Simulation summary

crystal & space group & case & functional & result & measured \\
\hline
Cu4 Mg1 Ti1 & F-43m & - & MS0 & E$_{f}$ -0.12 eV/atom & - \\
C10H10Br2N2Pd & C2/m & -3% biaxial strain in the (100) plane & r2SCAN+rVV10 & unit-cell parameter a 7.800 Å; unit cell dimension b 14.17 Å; c-axis length 5.288 Å; crystal density 2.431 g/cc; mean NN distance 1.252 Å; minimum distance from H to its nearest neighbors 1.082 Å & - \\
SiP (silicon phosphide) & R3m & - & rVV10 & calculated electronic band gap 0.29 eV & SiP (Cmc21): band gap 1.71 eV \\
Cl6 In1 Na3 & R3 & pressure: 4 GPa & r2SCAN & calculated direct band gap 4.631 eV & - \\
Mn1 Pt2 Zr1 & I-4m2 & two-up, one-down spin sequence & AM05 & density of states within about 0.4 eV of the Fermi energy 0.656 states/eV per atom; near-E$_{F}$ spin polarization -7.59 %; largest atomic spin magnetic moment 3.315 Bohr magnetons; E − E(FM start) 81.28 meV per Mn atom & - \\
Al1 Cr2 O6 Sc1 & R3 & - & PBEsol & elastic stiffness coefficient c$_{44}$ 125.3 GPa; largest atomic spin magnetic moment 2.520 Bohr magnetons; polycrystalline Poisson's ratio ν (Hill average) 0.294; longitudinal sound velocity v$_{l}$ (polycrystalline) 8.895 km s⁻¹; transverse elastic wave velocity in the polycrystal 4.802 km s⁻¹; Debye temperature from elastic constants 746.9 K & - \\
β-vanadium pentoxide & - & (001)-plane biaxial strain: +2% & B3PW91 & calculated electronic band gap 2.99 eV & unstrained V2O5 (Pmmn): band gap 2.2 eV (indirect) \\
hexagonal WSi2 & P6222 & +2% uniaxial strain along [0001] & M06-2X & calculated direct band gap 3.284 eV; median optical excitation energy 6.608 eV & - \\
Hf1 Ni7 & P-6m2 & - & PBEsol & elastic stiffness coefficient c$_{13}$ 143.7 GPa; elastic stiffness coefficient c$_{33}$ 358.3 GPa; elastic stiffness coefficient c$_{44}$ 63.77 GPa; largest atomic spin magnetic moment 0.329 Bohr magnetons; polycrystalline Poisson's ratio ν (Hill average) 0.345; longitudinal sound velocity v$_{l}$ (polycrystalline) 5.344 km s⁻¹ & - \\
SbNS2Cl6 & Immm & - & DD-RSH-CAM & calculated direct band gap 4.314 eV & - \\
Ce1 Pt1 Si1 & P6$_{3}$/mmc & cell parameters taken from CeNiSi & SevenNet-0 (machine-learned potential) & incompressibility 172 GPa & - \\
ZrTi2SnS8 & C2/m & - & LDA & density of states within about 0.4 eV of the Fermi energy 0.225 states/eV per atom & - \\
S2 Se1 Y2 & R-3m & - & rev-vdW-DF2 & E$_{f}$ -2.09 eV/atom & - \\
Cu1 Pd1 Sn4 & P4/mmm & - & r2SCAN & mean atomic volume 22.4 Å3/atom & - \\
CuCN$_{2}$ (copper carbodiimide) & R-3m & - & vdW-DF3-opt1 & density of states within about 0.2 eV of the Fermi energy 0.493 states/eV per atom; ⟨v$_{F}$⟩ 3.857 10⁵ m/s & - \\
Te4 Ti1 W1 & Cmm2 & - & rev-vdW-DF2 & E$_{f}$ -0.28 eV/atom & - \\